First-principles data

Q: What does hybrid DFT (HSE06) give for C4H11NO2 [P21/c]?
A: The calculated smallest direct gap is 6.89 eV and the calculated Eg (with SOC) is 6.89 eV.

Q: What does r2SCAN+U+rVV10 give for EuFe2Cl8 [P2/c]?
A: The calculated smallest direct gap is 0.27 eV.

Task: estimate the hybrid DFT (HSE06) result for NaBS2 [R-3c].
Answer: calculated smallest direct gap 3.49 eV and calculated Eg (with SOC) 3.48 eV

Q: What does hybrid DFT (HSE06) give for RbPdHBr6 [P-1]?
A: The calculated smallest direct gap is 1.49 eV and the calculated Eg (with SOC) is 1.36 eV.

Q: What does hybrid DFT (HSE06) give for SrBi2O4 [I41]?
A: The calculated smallest direct gap is 3.53 eV, the calculated Eg (with SOC) is 3.32 eV and the calculated direct gap Eg,dir with spin-orbit coupling included is 3.35 eV.

Q: What does hybrid DFT (HSE06) give for Rb3PaSe8 [I-42m]?
A: The calculated smallest direct gap is 2.24 eV, the calculated Eg (with SOC) is 2.05 eV and the calculated direct gap Eg,dir with spin-orbit coupling included is 2.09 eV.

Task: estimate the r2SCAN+rVV10 result for C14H12F2N4O4 [Cc].
Answer: calculated smallest direct gap 3.62 eV

Task: estimate the GW (G0W0 from r2SCAN) result for In2TeS4 [I4/m].
Answer: calculated smallest direct gap 2.95 eV, renormalisation factor Z at the valence-band maximum 0.76, QP weight at the CBM 0.79, calculated Eg (with SOC) 2.66 eV and calculated direct gap Eg,dir with spin-orbit coupling included 2.96 eV

Q: What does hybrid DFT (HSE06) give for C26H24CuN6O6 [P-1]?
A: The calculated smallest direct gap is 3.77 eV.

Q: What does hybrid DFT (HSE06) give for Cs3GdO3 [C2/m]?
A: The calculated smallest direct gap is 3.57 eV.

As measured, InTe (I4/mcm) has a band gap of 0.22 eV (polycrystal, optical absorption). As measured, InTe (tetragonal TlSe-type, I4/mcm) has a band gap of 0.4 eV (77 K, scanning tunnelling spectroscopy).
Task: estimate the GW (G0W0 from r2SCAN) result for InTe [P-6m2].
Answer: calculated smallest direct gap 1.26 eV, renormalisation factor Z at the valence-band maximum 0.77, QP weight at the CBM 0.79, calculated Eg (with SOC) 1.17 eV and calculated direct gap Eg,dir with spin-orbit coupling included 1.17 eV

Task: estimate the hybrid DFT (HSE06) result for Tl2GeO3 [Cmc21].
Answer: calculated smallest direct gap 3.57 eV, calculated Eg (with SOC) 3.15 eV and calculated direct gap Eg,dir with spin-orbit coupling included 3.44 eV

Task: estimate the hybrid DFT (HSE06) result for MgPSeS2 [C2/m].
Answer: calculated smallest direct gap 3.47 eV and calculated Eg (with SOC) 3.43 eV

Q: What does hybrid DFT (HSE06) give for Ca2NiTeO6 [P21/c]?
A: The calculated smallest direct gap is 4.21 eV and the calculated Eg (with SOC) is 4.21 eV.

Q: What does DFT (r2SCAN) give for NaCuPuS3 [Cmcm]?
A: The calculated smallest direct gap is 0.46 eV and the calculated Eg (with SOC) is 0.14 eV.

Task: estimate the hybrid DFT (HSE06) result for C10H22Cl2N2O4 [P-1].
Answer: calculated smallest direct gap 6.63 eV and calculated Eg (with SOC) 6.63 eV

Q: What does hybrid DFT (HSE06) give for SrCo6O11 [P63/mmc]?
A: The calculated smallest direct gap is 1.28 eV.

Task: estimate the hybrid DFT (HSE06) result for Ca2BiHfO6 [R3].
Answer: calculated smallest direct gap 1.21 eV and calculated Eg (with SOC) 1.09 eV

Q: What does hybrid DFT (HSE06) give for ZnNiCr4S8 [F-43m]?
A: The calculated smallest direct gap is 1.81 eV.

Q: What does hybrid DFT (HSE06) give for InV3O9 [C2/c]?
A: The calculated smallest direct gap is 4.25 eV and the calculated Eg (with SOC) is 4.20 eV.

Q: What does DFT (r2SCAN) give for Na5TbW4O16 [I41/a] (remark: 4f levels left out)?
A: The calculated smallest direct gap is 5.09 eV, the calculated Eg (with SOC) is 5.03 eV and the calculated direct gap Eg,dir with spin-orbit coupling included is 5.03 eV.

Task: estimate the hybrid DFT (HSE06) result for RbBa3BiO6 [R-3c].
Answer: calculated smallest direct gap 3.19 eV, calculated Eg (with SOC) 3.15 eV and calculated direct gap Eg,dir with spin-orbit coupling included 3.21 eV

Q: What does hybrid DFT (HSE06) give for BaAg(SeO4)2 [P-1]?
A: The calculated smallest direct gap is 2.38 eV.

Task: estimate the hybrid DFT (HSE06) result for C10H14N2NiO6 [P21].
Answer: calculated smallest direct gap 4.19 eV